| crystal | symmetry | case | functional | remark | result | measured |
|---|---|---|---|---|---|---|
| MnO2 | - | (100) film, about 9 Å thick, with S for the outermost O | DFT-PBEsol | - | magnetization M 1.0 μ_B/atom | - |
| TiVZn6 | P4/mmm | neutral V-on-Zn antisite (next to 4 Ti and 8 Zn), 32-atom cell, from the pure elements | MACE-MPA-0 (machine-learned potential) | - | formation energy 0.8 eV | - |
| Sn2GeS2Se4 | - | sheet | DFT-HSE06 | - | computed largest energy gap near the Fermi level 1.108 eV; computed ε(lowest unoccupied) − ε(highest occupied) 1.108 eV | - |
| wurtzite ZnS | P6_3mc | (10-10) surface plane, film 13.1 angstroms in thickness | SCAN | doubtful: it includes the strain energy of another functional's geometry | E_surf 0.5 J/m² | - |
| In2AlGaP3As | Cm | - | DFT-r2SCAN | - | mean interatomic distance between gallium and its 4 nearest neighbouring atoms 2.397 angstrom; mean interatomic distance between aluminum and its 4 nearest neighbouring atoms 2.401 angstrom | - |
| Li3Mg2 | C2/m | - | MACE-MPA-0 (machine-learned potential) | - | bulk modulus B 24 GPa | - |
| alpha-GeS | - | 2D form, N = 2 layers | DFT (LDA) | - | electron affinity (EA) 3.6 eV | GeS (Pnma): electron affinity 4.11 eV (photoemission ionisation energy minus band gap) |
| wurtzite InAs | - | with -3% equibiaxial strain applied parallel to (0001) | DFT-PBE | - | lattice parameter a 4.226 angstrom; unit-cell edge length c 7.304 angstrom | unstrained InAs (wurtzite, P63mc): a = 4.274 Å |
| Ru2GaP | P21 | - | DFT-r2SCAN | - | mean atomic volume 14 Å3/atom | - |
| LaLuO3 | P3m1 | (11-20) surface plane, film 3.8 angstroms in thickness | DFT-PBE | - | VBM depth below vacuum 4.6 eV | - |
| SnS2 | I-42d | (110) surface plane, film 12.2 angstroms in thickness | HSE06@PBE | - | computed minimum direct band gap 2.582 eV | bulk SnS2 (P-3m1): smallest direct gap 2.88 eV (optical measurement) |
| CdZn2Se3 | P3m1 | (11-20) surface plane, film 8.3 angstroms in thickness | PET-OMAD-S (machine-learned potential) | - | E_surf 0.3 J/m² | - |
| TiSSe | P6_3mc | 2D form, N = 3 layers | DFT (LDA) | - | near-Fermi-level density of states (DOS, window half-width ≈ 0.2 eV) 0.272 states/eV per atom | - |
| TiCo2Al | P4/mmm | Al-site Fe, x_Fe = 12.5% | DFT-PBE | - | near-Fermi-level density of states (DOS, window half-width ≈ 0.4 eV) 0.614 states/eV per atom; spin polarization near EF 21.86 %; total spin magnetic moment of the cell 11.97 μB; highest spin magnetic moment among all atomic sites 2.787 μB | - |
| rutile HfO2 | - | neutral O vacancy, calculated in a cell of 24 atoms | DFT-PBE | - | computed largest energy gap near the Fermi level 2.463 eV; computed ε(lowest unoccupied) − ε(highest occupied) 1.103 eV | undoped HfO2 (phase not stated): band gap 5.9 eV |
| B4AsN3 | P-43m | - | DFT (LDA) | - | bulk modulus B 278 GPa | - |
| trigonal Te | P3_121 | (0001) surface plane, film 9.9 angstroms in thickness | DFT-r2SCAN | - | work function Φ 4.6 eV | Te (P3121): work function 4.7 eV (polycrystal, preferred literature value) |
| PdNi | R-3m | (10-10) surface plane, film 6.1 angstroms in thickness | MACE-MPA-0 (machine-learned potential) | - | E_surf 1.6 J/m² | - |
| In3PAs2 | P3m1 | (11-20) surface plane, film 6.4 angstroms in thickness | SevenNet-l3i5 (machine-learned potential) | - | E_surf 0.5 J/m² | - |
| Mg4I3Br5 | - | 2D form | HSE06@PBE | - | computed VBM–CBM gap 5.0 eV | - |
| BaSr3Sn4O12 | P-42m | - | DFT-PBE | - | formation energy -2.2 eV atom⁻¹ | - |
| FeCo4ZnO8 | R3m | - | MACE-MPA-0 (machine-learned potential) | - | shear modulus (VRH average) 57.61 GPa; Young's modulus (Voigt–Reuss–Hill average) 150.8 GPa; Γ-point frequency of the computational cell's topmost phonon branch 584.1 cm-1; enthalpy of mixing ΔH_mix from the F-43m end members Fe5ZnO8 and Co5ZnO8 2.678 meV per atom; Poisson's ratio (Hill) 0.309; longitudinal sound speed in the polycrystalline material 6.134 km s⁻¹ | - |
| Cd2SSe | R3m | (11-20) surface plane, film 6.4 angstroms in thickness | DFT-HSE06 | - | computed minimum direct band gap 2.514 eV | - |
| Ta2NbGe6 | C222 | Ge-site Si (next to 5 Ge, 3 Nb and 2 Ta), x_Si = 4.17% | DFT-PBEsol | - | near-Fermi-level density of states (DOS, window half-width ≈ 0.4 eV) 0.337 states/eV per atom | - |